rhombohedral Ni1 Pd1 (R-3m), R-3m before relaxation / SevenNet-l3i5 (machine-learned potential) / volume per atom 13.6 Å3/atom
tetragonal Ba2 O6 Sn1 Ti1 (P4/mmm), -2.25% equibiaxial strain in (001) / rigid-ion Morse (force field) / volume per atom 13.1 Å3/atom
As1 Ga1, +1.6% uniaxial strain parallel to [110] / GFN1-xTB (tight binding) / volume per atom 24.3 Å3/atom; vs experimental value: unstrained As1 Ga1 (F-43m): volume 22.59 Å³/atom (diffraction)
Ir (Fd-3m) / PET-OMat-S (machine-learned potential) / volume per atom 15.6 Å3/atom; vs experimental value: Ir (Fm-3m): volume 14.15 Å³/atom (diffraction)
BaHgPbSe3 (P-6) / PET-OMat-S (machine-learned potential) / volume per atom 42.4 Å3/atom
tetragonal In1 P1 Pt2 Y1 (P4/nmm) / PET-MAD-S 1.6 (machine-learned potential) / volume per atom 19.5 Å3/atom
cubic Ge1 Si1 Ta6 (Pm-3) / r²SCAN / volume per atom 16.8 Å3/atom
orthorhombic Ca1 Ge2 (Cmmm) / PBE / volume per atom 23.8 Å3/atom
tetragonal As1 K1 Te2 (P4/mbm) / r²SCAN / volume per atom 33.5 Å3/atom
ilmenite-type ZnSnO3 (R-3), under 4.5 GPa / rigid-ion Morse (force field) / volume per atom 10.9 Å3/atom
Cu2ScAlO4 (C2/m) / PBE+U / volume per atom 11.8 Å3/atom
Sc4InN5 (Immm), -1.5% biaxial strain in the (001) plane / PBEsol / volume per atom 11.2 Å3/atom
trigonal As1 I1 Ni1 Pt1 (P3m1) / MACE-MPA-0 (machine-learned potential) / volume per atom 19.9 Å3/atom
tetragonal Ge1 O4 Sn1 (P-4m2) / rigid-ion Morse (force field) / volume per atom 11.3 Å3/atom
monoclinic O8 Ti3 Zr1 (P2), -1.6% uniaxial strain parallel to [001] / PBEsol / volume per atom 10.6 Å3/atom
Tl4Cl7 (R-3m), at 4 GPa / PET-MAD-S 1.6 (machine-learned potential) / volume per atom 26.7 Å3/atom
orthorhombic As1 Ga3 Sb2 (Imm2) / MACE-MPA-0 (machine-learned potential) / volume per atom 27.7 Å3/atom
orthorhombic Nb1 Sb2 Ta1 (Imm2) / PET-MAD-S 1.6 (machine-learned potential) / volume per atom 21.4 Å3/atom
C15 ZrV2 (Fd-3m), -2.4% biaxial strain in the (001) plane / AM05 / volume per atom 15.9 Å3/atom; vs experimental value: unstrained ZrV2 (Fd-3m): volume 17.09 Å³/atom (diffraction)
SnGeSb4Te8 (C2/m), -0.8% biaxial strain in the (100) plane / MACE-MPA-0 (machine-learned potential) / volume per atom 31.1 Å3/atom
SnWS2Se2 (P-6m2) / LDA / volume per atom 20.1 Å3/atom
orthorhombic Ge1 Pt1 Si1 Ti1 (Pmn2_1) / PET-OMat-S (machine-learned potential) / volume per atom 16.2 Å3/atom
Ti4VC5 (R-3m) / GFN1-xTB (tight binding) / volume per atom 9.4 Å3/atom
monoclinic Co1 Se4 V2 (C2/m), -1% uniaxial strain parallel to [100] / PET-OMAD-S (machine-learned potential) / volume per atom 15.9 Å3/atom
marcasite-type FeSe2 / AM05 (remark: doubtful) / volume per atom 15.8 Å3/atom; vs experimental value: volume 16.61 Å³/atom (diffraction)
SnSiO4 (C2), -1% uniaxial strain along [001] / PBE / volume per atom 18.6 Å3/atom
tetragonal Cu1 K1 N2 Pb1 (P-4m2) / PBE / volume per atom 20.2 Å3/atom
Heusler LuAu2In / PBE / volume per atom 20.8 Å3/atom; vs experimental value: volume 19.84 Å³/atom (diffraction)
cubic K3Sb (Fm-3m) / PET-OMAD-S (machine-learned potential) / volume per atom 36.8 Å3/atom; vs experimental value: volume 38.29 Å³/atom (diffraction)
rhombohedral Cd1 N2 Si1 (R3m), +0.5% equibiaxial strain in (0001) / r²SCAN / volume per atom 12.3 Å3/atom
Sb4S3Se3 (Pm), +1% uniaxial strain along [010] / PET-MAD-S 1.6+D3(BJ) (machine-learned potential) / volume per atom 26.2 Å3/atom
cubic perovskite PbTiO3, under 5 GPa / rev-vdW-DF2 / volume per atom 12.0 Å3/atom; vs experimental value: PbTiO3 (P4mm) at ambient pressure: volume 12.62 Å³/atom (298 K, diffraction)